First-principles data

ZnLi2Br2I2 (P1), +1% uniaxial strain parallel to [010]; r2SCAN; volume per atom: 31.3 Å³/atom
PtCo4WNb2 (Pmmm); HSE06 (remark: doubtful: it includes the strain energy of another functional's geometry); formation enthalpy: 0.18 eV atom⁻¹
AlGaSb2 (P-4m2), P-4m2 ordered phase, 67% dissimilar pairs; HSE06; volume per atom: 29.1 Å³/atom
Sn3Np (P4/mmm); LDA; theoretical energy band gap: 0.00 eV; vs expt.: Sn3Np (Pm-3m): band gap 0 eV (a metal, no gap)
HfPt2Ni (I4/mmm); PBEsol; volume per atom: 14.9 Å³/atom
Fe7Si2O12 (C2/c); HISS (remark: doubtful); theoretical energy band gap: 1.29 eV
Ta4IrCu3 (Pmmm), +2.25% uniaxial strain along [010]; rev-vdW-DF2; density of states within about 0.2 eV of the Fermi energy: 0.744 states/eV per atom
Zn4SSe3 (Pmc21); r2SCAN; theoretical energy band gap: 2.11 eV